Simulation summary

Q: What does DFT-PBEsol give for orthorhombic IrPtAl$_{2}$ (space group Cmmm)?
A: The DOS near E$_{F}$ (about ±0.2 eV) is 0.233 states/eV per atom, the Fermi velocity averaged over the Fermi surface is 9.157 10⁵ m/s, the G$_{Hill}$ is 98.05 GPa, the aggregate Young's modulus Y (VRH) is 256.9 GPa, the orientationally averaged unscreened plasma frequency is 6.616 eV and the ρ × λ (directional average) is 12.04 10⁻¹⁶ Ω m².

Q: What does DFT-PBEsol give for tetragonal ordered Zr$_{0.5}$Ti$_{1.5}$Ge (space group I4mm)?
A: The lowest Γ-point phonon frequency excluding acoustic modes (imaginary reported as negative) is 115.1 cm⁻¹.

Task: estimate the DFT-HSE06 result for tetragonal Al$_{2}$GeS (space group I-42d) (-1% (110) biaxial strain).
Answer: theoretical energy band gap 1.72 eV

Q: What does DFT-HSE06 give for MgSbS2Br (space group C2/m)?
A: The Br–neighbour distance averaged over the 2 closest atoms is 2.627 Å.

Task: estimate the AFQMC result for tetragonal CsNaHgS$_{2}$ (space group I-4m2).
Answer: cohesive energy (E$_{coh}$) 2.629 eV/atom

Q: What does vdW-DF2 give for orthorhombic MgCdZn$_{2}$O$_{4}$ (space group Cmmm) (remark: without LO-TO splitting)?
A: The maximum zone-center phonon frequency (no LO-TO splitting) is 509 cm⁻¹.

Q: What does DFT-r2SCAN give for cubic elemental ruthenium (space group Im-3m)?
A: The average volume per atom is 14.0 Å3/atom.
Experiment gives Ru (P63/mmc) a volume of 13.57 Å³/atom (diffraction).

Q: What does DFT (LDA) give for monoclinic Li$_{2}$YLuSeS$_{3}$ (space group Pm) (remark: doubtful)?
A: The m$_{e}$* is 0.44 m_0.

Q: What does DFT-PBEsol give for orthorhombic V$_{5}$Ge (space group Cmmm)?
A: The DOS near E$_{F}$ (about ±0.2 eV) is 0.904 states/eV per atom, the G$_{Hill}$ is 69.08 GPa, the aggregate Young's modulus Y (VRH) is 185.6 GPa, the orientationally averaged unscreened plasma frequency is 3.311 eV, the ρ × λ (directional average) is 12.90 10⁻¹⁶ Ω m² and the Poisson's ratio from the Hill-averaged bulk and shear moduli is 0.344.

Q: What does optB88-vdW give for tetragonal Y$_{2}$AsO$_{2}$ (space group I4/mmm)?
A: The DOS near E$_{F}$ (about ±0.2 eV) is 0.165 states/eV per atom.

Task: estimate the DFT (LDA) result for Heusler HfPd$_{2}$In.
Answer: DOS near E$_{F}$ (about ±0.2 eV) 0.573 states/eV per atom and Fermi velocity averaged over the Fermi surface 4.581 10⁵ m/s

Q: What does DFT-PBEsol give for tetragonal Ba$_{5}$Bi$_{2}$OTe (space group P4/mmm)?
A: The m$_{e}$* is 0.16 m_0.

Task: estimate the DFT-HSE06 result for cubic VRhSb (space group F-43m).
Answer: theoretical energy band gap 0.00 eV

Q: What does r²SCAN+D3(BJ)-ATM give for cubic NaLuRuH$_{6}$ (space group F-43m)?
A: The lowest Γ-point phonon frequency excluding acoustic modes (imaginary reported as negative) is 142.0 cm⁻¹, the direction-averaged optical dielectric constant is 5.006, the isotropically averaged refractive index n(λ → ∞) is 2.237 and the birefringence Δn (n$_{e}$ − n$_{o}$) is 0.000.

Task: estimate the BEEF-vdW result for Mo2Ga2C (space group P63/mmc).
Answer: DOS near E$_{F}$ (about ±0.2 eV) 0.435 states/eV per atom

Q: What does PET-MAD-S 1.6 (machine-learned potential) give for orthorhombic Ba$_{2}$WO$_{5}$ (space group Pnma)?
A: The average volume per atom is 15.3 Å3/atom.